At the DFT (r2SCAN) level, AgCuAl2 [Pmm2] (+4.5% uniaxial strain along [001]) shows a lattice constant a of 2.807 Å, a lattice constant b of 4.182 Å, a lattice constant c of 5.141 Å, a density of 6.201 g/cm³, a mean distance to the nearest neighbour of 2.657 Å and a shortest distance from Ag to its first shell of neighbours of 2.701 Å.
At the DFT-PBEsol level, orthorhombic HfZr₂TiO₈ [C222, orthorhombic] (+2% biaxial strain parallel to (001)) shows an electron effective mass of 0.88 m_e.
According to DFT-PBEsol, fct CoPt has a density of states within about 0.2 eV of the Fermi level of 1.100 states/eV per atom, a mean Fermi velocity of 3.847 10⁵ m/s, a spin polarisation near the Fermi level of -62.24 % and a largest spin moment on one atom of 1.800 μB. Measurements on it find an ordered moment of 1.7 μB (for Co, on a powder).
According to DFT (LDA), 1T-PtSe₂ has a density of states within about 0.2 eV of the Fermi level of 0.257 states/eV per atom.
At the DFT-PBEsol level, triclinic LiHFePO₅ [P1̄, triclinic] (NM calculation) (remark: doubtful: it includes the strain energy of another functional's geometry) shows an energy relative to the ferromagnetic start of 741.1 meV per Fe atom.
According to optB86b-vdW, hexagonal ordered Li₃P₀.₅As₀.₅ [P6̄m2, hexagonal] (+4.5% biaxial strain parallel to (101̄0)) has a hole mass (harmonic mean over directions) of 0.458 m_e, an energy relative to the unstrained cell of 15.79 meV/atom and a mean in-plane stress, positive in tension of 3.558 GPa.
According to DFT (r2SCAN), trigonal GeSc₄Te₇ [P3̄m1, trigonal] (remark: doubtful: it includes the strain energy of another functional's geometry) has a formation energy of -1.15 eV/atom.
According to MACE-MPA-0 (machine-learned potential), trigonal Zn₃CS [P3m1, trigonal] (remark: without LO-TO splitting) has a highest zone-center phonon of 304 cm-1.
At the MACE-MPA-0 (machine-learned potential) level, monoclinic TaWN₂ [Cm, monoclinic] shows a volume of 12.0 Å³/atom.
According to PBEsol+U, LuZn3PAs2 [P-6m2] has a volume of 24.2 Å³/atom.
At the LAK level, PbHgSe2 [R-3m] (at 3 GPa) shows a volume of 27.0 Å³/atom.
At the DFT-PBEsol level, monoclinic In₆AlAs₅Sb₂ [Cm, monoclinic] (+1% uniaxial deformation along [010], cell otherwise fixed) shows a mean distance to the nearest neighbour of 2.623 Å, a shortest distance from Sb to its first shell of neighbours of 2.675 Å and a longest distance from Sb to its first shell of neighbours of 2.814 Å.
According to DFT (LDA), tetragonal CuSe [P4/nmm, tetragonal] has a lowest optical phonon at the zone centre (negative if imaginary) of 107.9 cm⁻¹.
According to DFT-PBEsol, orthorhombic ordered Mg₀.₇₅Cd₀.₂₅F₂ [Cmmm, orthorhombic] (+3% axial strain in the [100] direction) has a volume of 12.3 Å³/atom.
According to hybrid DFT (HSE06), monoclinic InScAl₂O₆ [P2₁/c, monoclinic] (-1% biaxial strain parallel to (001)) has a calculated band gap of 3.62 eV.
At the DFT-PBE level, a nanosheet of CrSe₂ shows a work function of 5.52 eV.